First-principles data

cubic MgCuP in F-43m, no. 216 / optB88-vdW / m<sub>e</sub>*: 0.10 m₀
monoclinic RbMn<sub>3</sub>Cr<sub>2</sub>S<sub>8</sub> in C2/m, no. 12 / r2SCAN meta-GGA (remark: doubtful: it includes the strain energy of another functional's geometry) / E<sub>form</sub>: -0.95 eV/atom
rhombohedral Y<sub>2</sub>MnZrS<sub>6</sub> in R3, no. 146, neutral vacant sulfur site (site 2 of 2), 30-atom cell, from the pure elements / MACE-MPA-0 (machine-learned potential) / ΔE<sub>f</sub>: 2.99 eV
Hf2MoPtSi2 in Pmn21 / r²SCAN+rVV10 / mean atomic volume: 16.2 Å3/atom
orthorhombic Ti<sub>4</sub>NiAl<sub>7</sub> in Immm, no. 71, neutral vacant aluminum site (next to 6 Al, 2 Ni and 4 Ti), 36-atom cell / r2SCAN meta-GGA / mean radial shift ⟨Δr⟩ of the defect's first neighbours (negative if inward): -0.016 angstrom / maximum host-atom displacement: 0.140 angstrom
trigonal ordered Hf<sub>0.5</sub>Ti<sub>1.5</sub>Al in P-3m1, no. 164, gallium incorporated on the aluminum sublattice, 1 in 12 / r2SCAN meta-GGA / a-axis lattice constant: 4.596 angstrom / cell length c: 5.652 angstrom / average bond length at the dopant site (11 nearest neighbors): 2.871 angstrom / per-atom volume change ΔV/V<sub>0</sub>: -0.145 %
orthorhombic Y<sub>4</sub>PtAl<sub>3</sub> in Pmm2, no. 25, neutral vacant yttrium site (next to 6 Al and 1 Pt), 32-atom cell / r²SCAN+SOC / DOS within ~0.4 eV of E<sub>F</sub>: 0.756 states/eV per atom
tetragonal Ag<sub>2</sub>CuSbS<sub>4</sub> in I-42m, no. 121, tellurium incorporated on the sulfur sublattice, 1 in 16 / HSE06 hybrid DFT / DOS within ~0.4 eV of E<sub>F</sub>: 0.014 states/eV per atom
monoclinic ordered Hg<sub>0.5</sub>Zn<sub>0.5</sub>S in Pm, no. 6, neutral vacant sulfur site (site 4 of 6), 24-atom cell, from the pure elements / DFT-LDA / ΔE<sub>f</sub>: 2.94 eV
orthorhombic BSe in Fmm2, no. 42, nanosheet, 1 layer / PET-MAD-S 1.6+D3(BJ) (machine-learned potential) / cleavage energy: 0.33 J/m^2
rhombohedral Al<sub>6</sub>Ge<sub>5</sub> in R-3c, no. 167, gold incorporated on the germanium sublattice (6-fold site), 1 in 20 / PET-OMAD-S (machine-learned potential) / substitution energy: -0.29 eV
tetragonal Ca<sub>3</sub>Mg<sub>2</sub>Ag in P4/mmm, no. 123, neutral vacant calcium site (13-fold site), 24-atom cell, from the pure elements / LAK (remark: doubtful: it includes the strain energy of another functional's geometry) / ΔE<sub>f</sub>: 1.17 eV
orthorhombic Ba<sub>4</sub>BiI<sub>5</sub> in Immm, no. 71, (1 0 0) slab, 5.2 Å film / MACE-MPA-0 (machine-learned potential) / γ<sub>surf</sub>: 0.23 J/m^2
orthorhombic ScIn<sub>3</sub>GaN<sub>5</sub> in Imm2, no. 44, (1 0 0) slab, 5.2 Å film / HSE06 hybrid DFT (remark: doubtful: it includes the strain energy of another functional's geometry) / γ<sub>surf</sub>: 1.58 J/m^2
trigonal ZnO in P3m1, no. 156 / HSE06 hybrid DFT / computed max. energy gap near E<sub>F</sub>: 2.485 eV / computed E<sub>LUMO</sub> − E<sub>HOMO</sub>: 2.485 eV; vs measured: ZnO (P63mc): band gap 3.37 eV (powder, 10 K, photoluminescence)
orthorhombic Ca<sub>2</sub>TaPt<sub>3</sub>Ge<sub>4</sub> in C222, no. 21, antimony incorporated on the germanium sublattice (site 3 of 3), 1 in 12 / GGA-PBEsol / substitution energy: 0.33 eV